Simulation summary

r²SCAN predicts that orthorhombic Au4PtMg (Amm2, #38) has a shear modulus μ of 45 GPa and a tensile modulus of 123 GPa.
r²SCAN predicts that ScCo2Si2 (I4/mmm) has a shear modulus μ of 105.5 GPa and a tensile modulus of 263 GPa.
r2SCAN+rVV10 gives hexagonal AcBr3 (actinium bromide) (P6_3/m, #176) a shear modulus μ of 15 GPa and a tensile modulus of 39 GPa.
r²SCAN predicts that CsCl-type RuSi (Pm-3m) has a shear modulus μ of 119 GPa and a tensile modulus of 313 GPa.
r²SCAN gives trigonal Cu2CaS2 (P-3m1, #164) a shear modulus μ of 37 GPa and a tensile modulus of 98 GPa.
r²SCAN predicts that Al4Mo3O3N6 (P321) has a shear modulus μ of 182 GPa and a tensile modulus of 446 GPa.
r²SCAN predicts that elpasolite cesium sodium yttrium fluoride has a shear modulus μ of 20.8 GPa and a tensile modulus of 53 GPa.
GGA-PBE predicts that Au2TiIn (Fm-3m) has a shear modulus μ of 19 GPa and a tensile modulus of 55 GPa.
r2SCAN+rVV10 predicts that rhombohedral CsF3 (cesium trifluoride) (R-3m, #166) has a shear modulus μ of 10 GPa and a tensile modulus of 27 GPa.
r2SCAN+rVV10 gives B2 rubidium iodide a shear modulus μ of 9 GPa and a tensile modulus of 23 GPa. Experimentally, RbI (Fm-3m) has a shear modulus of 5.03 GPa. Experimentally, RbI (NaCl structure, Fm-3m) has a Young's modulus of 13.04 GPa (polycrystal, 298 K, Voigt-Reuss-Hill average of single-crystal constants, from single-crystal elastic constants).
GGA-PBE predicts that hexagonal Sc2OS (P6_3/mmc, #194) has a shear modulus μ of 88 GPa and a tensile modulus of 216 GPa.
r2SCAN+U gives orthorhombic VAl2BO6 (Pnma, #62) a shear modulus μ of 137 GPa and a tensile modulus of 342 GPa.
r²SCAN gives hexagonal MgScB (P6_3/mmc, #194) a shear modulus μ of 44 GPa and a tensile modulus of 111 GPa.
r2SCAN+rVV10 gives orthorhombic Hf2LaTlS6 (Pmc2_1, #26) a shear modulus μ of 37 GPa and a tensile modulus of 96 GPa.
r²SCAN gives cubic Pd2MgGd (Fm-3m, #225) a shear modulus μ of 19.5 GPa and a tensile modulus of 55 GPa.
r²SCAN gives hexagonal Al3Ca2NaSi3 (P-62m, #189) a shear modulus μ of 36 GPa and a tensile modulus of 88 GPa.
r²SCAN gives VMoOsB6 (P3m1) (no spin) a shear modulus μ of 242 GPa and a tensile modulus of 577 GPa.
r²SCAN gives cubic Al2Fe6C (Fm-3m, #225) a shear modulus μ of 50 GPa and a tensile modulus of 135 GPa.
r²SCAN predicts that SrB4O7 (Cm) has a shear modulus μ of 70 GPa and a tensile modulus of 173 GPa.
GGA-PBE gives AuCu3-type Pt3Y a shear modulus μ of 71 GPa and a tensile modulus of 188 GPa.
r²SCAN gives rhombohedral SnOs5ZrHf3 (R-3m, #166) a shear modulus μ of 129 GPa and a tensile modulus of 327 GPa.
r2SCAN+rVV10 predicts that hexagonal HgBaSi (P6_3/mmc, #194) has a shear modulus μ of 32 GPa and a tensile modulus of 79 GPa.
r2SCAN+rVV10 predicts that TlMn2CrO6 (P-1) has a shear modulus μ of 38 GPa and a tensile modulus of 92 GPa.
r²SCAN gives EuBi2O4Cl (P4/mmm) a shear modulus μ of 37 GPa and a tensile modulus of 96 GPa.